crystal  space group  case  theory  volume [Å³/atom]  lab value
WFe5P3  Amm2  -  DFT (r2SCAN)  12  -
CaCo4N4  I4/m  -  DFT (r2SCAN)  10  -
Mo3Zr2O10  P-1, triclinic  -  DFT (r2SCAN)  12  -
Mo2AlN5  P-3, trigonal  -  DFT (r2SCAN)  14  -
Fe3Nb5  P4/mmm, tetragonal  -  DFT (r2SCAN)  16  -
PtTi3P2  Imm2, orthorhombic  -  r²SCAN+rVV10  14  -
niobium monoselenide (NbSe)  C2/m, monoclinic  -  r²SCAN+rVV10  19  -
AgTiO2  R-3m  -  r²SCAN+U  15  -
GeSb2O7  C2/c, monoclinic  -  r²SCAN+rVV10  11  -
Os6Ta2C  Fm-3m, cubic  -  DFT (r2SCAN)  14  -
Mn3SrO4  Cm, monoclinic  -  r²SCAN+U  14  -
BiYO  R-3m, rhombohedral  -  r²SCAN+rVV10  24  -
pyrochlore sodium metatantalate  -  -  r²SCANh  14  NaTaO3 (Pnma): volume = 11.74 Å³/atom (diffraction)
calcium scandium oxide (CaSc2O4)  Pnma, orthorhombic  -  hybrid DFT (HSE06)  12  volume = 12.20 Å³/atom (diffraction)
Ta2Cu2Se5  P2_1, monoclinic  -  r²SCAN+rVV10  22  -
BeFeS4C4N4  P2/m, monoclinic  -  r²SCAN+rVV10  15  -
KBaNbMoO6  Fddd  -  DFT (r2SCAN)  13  -
ZrCo3O5  P6_3mc, hexagonal  -  r²SCAN+U  12  -
Sc2IrO5  Cc  -  DFT (r2SCAN)  11  -
MoAu2CO6  P-1, triclinic  -  r²SCAN+rVV10  14  -
B8O3S6  P321, trigonal  -  r²SCAN+rVV10  14  -
ZnNd2SrO5  Pna2_1, orthorhombic  spin polarization neglected  DFT (r2SCAN)  15  -
GeV2S4  Fd-3m, cubic  -  DFT (r2SCAN)  19  -
CuIn3Si2  Pmc21  no spin  DFT (r2SCAN)  22  -